Computed values

KPd2 [Fd-3m]
functional: r²SCAN
density: 7.00 g/cm³
energy above competing phases: -49 meV/atom
cohesive energy: 3.07 eV/atom
states at Fermi level: 0.60 per eV per atom

zinc-blende BP [F-43m]
functional: r2SCAN+rVV10
density: 2.98 g/cm³
cohesive energy: 5.42 eV/atom
experiment: density = 2.9 g/cm³ (sphalerite, low-temperature form), cohesive energy = 5.14 eV per atom (with the zero-point energy taken out)

MnTe8S6O29(SO3) [P1]
functional: r²SCAN
density: 4.09 g/cm³
energy above competing phases: 136 meV/atom
cohesive energy: 3.86 eV/atom

Co2Pt3 intermetallic [R-3m, #166]
functional: r²SCAN
density: 16.85 g/cm³
energy above competing phases: 62 meV/atom
cohesive energy: 5.38 eV/atom
states at Fermi level: 0.83 per eV per atom

europium niobium oxide (Eu3NbO6) [P21/c, #14]
functional: r²SCAN
density: 7.49 g/cm³
energy above competing phases: -68 meV/atom
cohesive energy: 6.25 eV/atom

CoCd4In7Sn4As16 [I-4, #82]
functional: r2SCAN+rVV10
density: 5.66 g/cm³
energy above competing phases: 47 meV/atom
cohesive energy: 3.08 eV/atom
states at Fermi level: 0.14 per eV per atom

mercury zinc telluride (Hg2ZnTe3) [Cc, #9]
functional: r²SCAN
density: 7.14 g/cm³
energy above competing phases: 6 meV/atom
cohesive energy: 1.85 eV/atom

Mg2Be17 [R-3m]
functional: r2SCAN+rVV10
density: 1.89 g/cm³
energy above competing phases: 57 meV/atom
cohesive energy: 3.61 eV/atom
states at Fermi level: 0.23 per eV per atom

LaFeRhSi2 [I-4m2]
functional: r²SCAN
density: 6.81 g/cm³
energy above competing phases: 42 meV/atom
cohesive energy: 5.46 eV/atom
states at Fermi level: 0.58 per eV per atom

Sr2Ag5In3 [Ibam]
functional: r²SCAN
density: 7.10 g/cm³
energy above competing phases: 43 meV/atom
cohesive energy: 2.80 eV/atom
states at Fermi level: 0.44 per eV per atom

strontium copper oxide (SrCu2O2) [I41/amd, #141]
functional: r2SCAN+rVV10
density: 5.71 g/cm³
energy above competing phases: 41 meV/atom
cohesive energy: 4.73 eV/atom
experiment: density = 5.51 g/cm³ (single crystal, direct density measurement)

Pt3Ge [I4/mcm]
functional: r²SCAN
density: 17.88 g/cm³
energy above competing phases: 13 meV/atom
cohesive energy: 5.54 eV/atom
states at Fermi level: 0.17 per eV per atom

GdMoO4F [P21/c, #14]
functional: r2SCAN+U
density: 5.51 g/cm³
energy above competing phases: -4 meV/atom

yttrium cobalt oxide (Y3CoO6) [R-3, #148]
functional: r2SCAN+rVV10
density: 5.44 g/cm³
energy above competing phases: 70 meV/atom
cohesive energy: 6.72 eV/atom

K3GeTe3 [C2/c, #15]
functional: r2SCAN+rVV10
density: 3.70 g/cm³
energy above competing phases: -48 meV/atom
cohesive energy: 3.00 eV/atom

Pb2TeCl2 [P-3m1, #164]
functional: r2SCAN+rVV10
density: 6.58 g/cm³
energy above competing phases: 58 meV/atom
cohesive energy: 3.28 eV/atom

gallium tin osmium oxide (Ga16Sn7OsO32) [Cm, #8]
functional: r2SCANh
density: 5.37 g/cm³
energy above competing phases: 180 meV/atom

chromium hafnium titanium fluoride (Cr8HfTi7F48) [I4/mmm, #139]
functional: r2SCAN+U
density: 3.04 g/cm³
energy above competing phases: 74 meV/atom

TlBi3O4Cl2 [P4/mmm, #123]
functional: r2SCAN+rVV10
density: 8.31 g/cm³
energy above competing phases: 1 meV/atom
cohesive energy: 3.78 eV/atom

strontium yttrium zirconium oxide (Sr23YZr4O32) [Cmmm, #65]
functional: r2SCAN0
density: 4.83 g/cm³
energy above competing phases: 48 meV/atom

KCdP [P4/nmm]
functional: r²SCAN
density: 3.92 g/cm³
energy above competing phases: -91 meV/atom
cohesive energy: 2.26 eV/atom

tantalum molybdenum oxide (TaMoO5) [C2/c, #15]
functional: r2SCAN+U
density: 6.98 g/cm³
energy above competing phases: 58 meV/atom

InSiSe3 [R-3]
functional: rev-vdW-DF2
density: 5.02 g/cm³
energy above competing phases: -48 meV/atom

iridium sulfide (Ir3S8) [R-3, #148]
functional: r²SCAN
density: 7.53 g/cm³
energy above competing phases: -13 meV/atom
cohesive energy: 4.53 eV/atom

calcium rhodium phosphide (CaRh3P2) [C2/m, #12]
functional: r²SCAN
density: 7.37 g/cm³
energy above competing phases: 42 meV/atom
cohesive energy: 5.20 eV/atom
states at Fermi level: 0.34 per eV per atom

Tm3Ru2Cd intermetallic [P4/mmm, #123]
functional: r²SCAN
density: 11.00 g/cm³
energy above competing phases: -9 meV/atom
states at Fermi level: 0.59 per eV per atom

Ba4TeSCl4 [Pmn21, #31], spin-restricted
functional: r²SCAN
density: 4.10 g/cm³
cohesive energy: 4.44 eV/atom

InSn2Bi [Pmmn]
functional: r2SCAN+rVV10
density: 8.28 g/cm³
energy above competing phases: 68 meV/atom
cohesive energy: 2.98 eV/atom
states at Fermi level: 0.45 per eV per atom

V20Si4C7As [Cmm2, #35]
functional: r²SCAN
density: 6.09 g/cm³
energy above competing phases: 77 meV/atom
cohesive energy: 5.81 eV/atom
states at Fermi level: 0.41 per eV per atom

ruthenium boride (Ru2B) [P-3m1, #164]
functional: r²SCAN
density: 10.29 g/cm³
cohesive energy: 6.16 eV/atom
states at Fermi level: 1.122 per eV per atom

Cd2Pb2SbP3 [C2, #5]
functional: r2SCAN+rVV10
density: 6.16 g/cm³
energy above competing phases: 180 meV/atom
cohesive energy: 2.73 eV/atom
states at Fermi level: 0.00 per eV per atom

Ag2CdSiTe2Se2 [C2]
functional: r2SCAN+rVV10
density: 5.68 g/cm³
energy above competing phases: 57 meV/atom
cohesive energy: 3.15 eV/atom